Formula  Space group  Case  Theory  Remark  Result  observed
Cr3Au5  Cmmm  -  BLYP  not the ground state; doubtful: it includes the strain energy of another functional's geometry  ΔHf 0.16 eV per atom  -
Au8Sn  I4/mmm  (110) slab, 12.5 Å film  WC  doubtful: it includes the strain energy of another functional's geometry  surface energy per unit area 1.12 J m⁻²  -
NbVO5  Pmn21  Mo substituting for Nb, 25% Mo  r2SCAN meta-GGA  doubtful: differences from other cells or methods may come from unequal k-meshes, smearings or other settings  maximum site-projected spin moment 0.607 μB  -
Ga8Te3SeS4  P1  neutral tellurium self-interstitial (Te_i), 32-atom cell  PBEsol+D3(BJ)  -  calculated width of the largest electronic gap close to EF 0.274 eV; calculated electronic gap between occupied and empty levels 0.274 eV  -
ZnSnSb2  I-42d  Mn substituting for Sn, 25% Mn  PBEsol+DMFT  -  maximum long-time d-shell magnetic moment in the paramagnetic phase 4.580 μB; largest instantaneous d-electron local moment 4.636 μB  -
MgCu2SiS2Se2  Fmm2  -  DFT (PBEsol)  -  calculated smallest valence-to-conduction band gap at the same k-point 1.205 eV  -
LaTaN2O  Pbcm  -  HISS  -  calculated energy gap 2.72 eV  LaTaN2O (C2/m): band gap 1.99 eV (powder, diffuse reflectance)
BaScAuSe3  P21/m  (010) surface, 8.1 Å film  DFT-LDA  -  electron affinity (EA) 3.49 eV  -
Sn2SiGe3  Pmm2  phosphorus on the germanium site (PGe) (next to 2 Ge and 2 Si), 1 in 12  r2SCAN meta-GGA  -  N(E) within ~0.4 eV of EF 0.176 states/eV per atom  -
Cs2SnHg2Te4  P-1  neutral mercury vacancy (VHg), 36-atom cell, from the pure elements  SevenNet-l3i5 (machine-learned potential)  -  E_form -0.07 eV  -
GdCuGa3  I4mm  (100) slab, 4.1 Å film  HSE06 hybrid DFT  doubtful  work function Φ 4.31 eV  -
InGa2AsSb2  Pm  selenium on the arsenic site (SeAs) (next to 4 Ga), 1 in 4  r2SCAN meta-GGA  -  calculated electronic gap between occupied and empty levels 0.000 eV  -
HfPtGe  Pnma  (001) surface, 11.5 Å film  DFT (PBEsol)  -  surface energy per unit area 2.27 J m⁻²  -
NaSbS2  -  slab cut parallel to the (001) plane, about 11 Å thick  optB88-vdW  -  electron affinity (EA) 4.32 eV  -
cubic K2SiH6  Fm-3m  chlorine on the hydrogen site (ClH), 1 in 24  DFT-LDA  -  calculated width of the largest electronic gap close to EF 1.800 eV; calculated electronic gap between occupied and empty levels 1.800 eV  -
Zr2BrCl5  Amm2  sulfur on the bromine site (SBr), 1 in 4  HSE06+D3(BJ)  doubtful: a missing or small moment may come from starting with too little spin, or none  calculated electronic gap between occupied and empty levels 0.000 eV  -